First-principles data

* rocksalt TaC: DFT (PBEsol) bulk modulus K 346 GPa; vs measured: bulk modulus = 330 GPa (298 K, isothermal)
* InGaAlAs3 in P3m1: MACE-MPA-0 (machine-learned potential) bulk modulus K 62 GPa
* Li2AgAl in Fm-3m: PET-MAD-S 1.6 (machine-learned potential) bulk modulus K 41 GPa
* Ca3Zr3In2N2 in P-4m2: PET-MAD-S 1.6 (machine-learned potential) bulk modulus K 86 GPa
* VNbCN in P-6m2: DFT (PBEsol) bulk modulus K 264 GPa
* ordered K0.5Na0.5HO in Pm: MACE-MPA-0 (machine-learned potential) bulk modulus K 11 GPa
* ordered GaP0.5As0.25Sb0.25 in R3m: PET-OMat-S (machine-learned potential) bulk modulus K 59 GPa
* ordered Rb0.5Li0.5Au in P4/mmm: PET-MAD-S 1.6 (machine-learned potential) bulk modulus K 29 GPa
* ordered HgSe0.5Te0.5 in P3m1: MACE-MPA-0 (machine-learned potential) bulk modulus K 37 GPa
* ordered Ca0.5Sr0.5HfO3 in Pmm2: MACE-MPA-0 (machine-learned potential) bulk modulus K 138 GPa
* Zn8Se7Te in R3m: Stillinger-Weber (force field) bulk modulus K 71 GPa
* Li2HgSiTe4 in I-42m: DFT (r2SCAN) bulk modulus K 29 GPa
* In2Ga3AlN6 in Cm: SevenNet-l3i5 (machine-learned potential) bulk modulus K 154 GPa
* L10 TiAl: DFT (PBEsol) bulk modulus K 121 GPa; vs measured: TiAl (γ, P4/mmm): bulk modulus = 111 GPa
* CdMnZnSe3 in Imm2: PET-OMat-S (machine-learned potential) (remark: not the ground state) bulk modulus K 49 GPa
* ordered Ge0.2Si0.8C in Cm: PET-OMat-S (machine-learned potential) bulk modulus K 175 GPa
* TiTaN2 in P-3m1: DFT (PBE) bulk modulus K 288 GPa
* PAsO4 in Cmcm: SevenNet-0 (machine-learned potential) bulk modulus K 81 GPa
* PdPtTe2 in P-3m1: DFT (PBE) bulk modulus K 103 GPa
* FeNiO2 in P4/mmm: MACE-MPA-0 (machine-learned potential) bulk modulus K 198 GPa
* Ruddlesden-Popper Ba2PbO4 in I4/mmm: CHGNet 0.3.0 (machine-learned potential) bulk modulus K 85 GPa
* AlP in F-43m, at the lattice parameters of AlAs: optB86b-vdW bulk modulus K 49 GPa; vs measured: unstrained AlP (F-43m): bulk modulus = 95 GPa
* Na2TiWO6 in P4/mmm: PET-MAD-S 1.6 (machine-learned potential) bulk modulus K 175 GPa
* ordered In0.25Ga0.75Se in P3m1: PBE+D3(BJ) bulk modulus K 30 GPa
* OsPBi in Pmn21: DFT (PBE) bulk modulus K 130 GPa
* MoCo9 in P-6m2: PET-OMat-S (machine-learned potential) bulk modulus K 188 GPa
* BaSiO3 in Amm2: rigid-ion Morse (force field) bulk modulus K 92 GPa
* Be2AsI in P3m1: PET-OMat-S+D3(BJ) (machine-learned potential) bulk modulus K 37 GPa
* LaAgOSe in P3m1: SevenNet-l3i5+D3(BJ) (machine-learned potential) bulk modulus K 65 GPa
* Pt4GeSi3 in Pm: MACE-MPA-0 (machine-learned potential) bulk modulus K 182 GPa
* HfIr3 in Pm-3m: revPBE bulk modulus K 268 GPa; vs measured: bulk modulus = 279 GPa (powder, high-pressure X-ray diffraction)
* PdPtNi6 in P4/mmm: EAM (force field) bulk modulus K 191 GPa